Ba2TiPbO6 in Fm-3m / MACE-MPA-0 (machine-learned potential) (remark: without LO-TO splitting) / highest zone-center phonon frequency 691 cm⁻¹
ordered Hf0.5Zr0.5N in P4/mmm, +2% (001) biaxial strain / DFT-PBE (remark: without LO-TO splitting) / highest zone-center phonon frequency 507 cm⁻¹
YIr2Si2 in I4/mmm, at 9 GPa / SevenNet-0 (machine-learned potential) (remark: without LO-TO splitting) / highest zone-center phonon frequency 467 cm⁻¹
LiPd in P-6m2, +1.5% (10-10) biaxial strain / DFT-PBEsol (remark: without LO-TO splitting) / highest zone-center phonon frequency 394 cm⁻¹
W3MoB8 in P3m1 / MACE-MPA-0 (machine-learned potential) (remark: without LO-TO splitting) / highest zone-center phonon frequency 867 cm⁻¹
VMo3N4 in P-3m1 / PET-OMat-S (machine-learned potential) (remark: without LO-TO splitting) / highest zone-center phonon frequency 600 cm⁻¹
cubic cadmium(II) sulfide in F-43m / MACE-MPA-0 (machine-learned potential) (remark: without LO-TO splitting) / highest zone-center phonon frequency 207 cm⁻¹ [experimental value: CdS (F-43m): highest zone-centre phonon 246 cm⁻¹ (film, 4.1 nm, 100 K, in situ resonant Raman)]
SnSe2, sheet, on the lattice of ZrSe2 / DFT-PBEsol (remark: without LO-TO splitting) / highest zone-center phonon frequency 267 cm⁻¹
SnTe2, sheet / DFT-PBE (remark: without LO-TO splitting) / highest zone-center phonon frequency 173 cm⁻¹
InSbSTe2, 2D sheet, fixed BiSbSTe2 cell / DFT (LDA) (remark: without LO-TO splitting) / highest zone-center phonon frequency 228 cm⁻¹
fluorite-type PtAl2 in Fm-3m / DFT-r2SCAN (remark: without LO-TO splitting) / highest zone-center phonon frequency 298 cm⁻¹
CuPt-ordered InP0.5As0.5, under biaxial strain of +2% in the (0001) plane, other dimensions fixed / DFT-PBE (remark: without LO-TO splitting) / highest zone-center phonon frequency 277 cm⁻¹
HfSSe, sheet, +3.2% uniaxial strain along a shortest lattice vector, other dimensions held / MACE-MPA-0 (machine-learned potential) (remark: without LO-TO splitting) / highest zone-center phonon frequency 281 cm⁻¹
delafossite AgInO2 in R-3m / DFT (LDA) (remark: without LO-TO splitting) / highest zone-center phonon frequency 626 cm⁻¹ [experimental value: highest zone-centre phonon 614 cm⁻¹ (3-layer polytype, powder, Raman)]
PbMgSeTe in P3m1 / PET-OMat-S (machine-learned potential) (remark: without LO-TO splitting) / highest zone-center phonon frequency 257 cm⁻¹
MnZnSe2 in P-6m2 / MACE-MPA-0 (machine-learned potential) (remark: without LO-TO splitting) / highest zone-center phonon frequency 204 cm⁻¹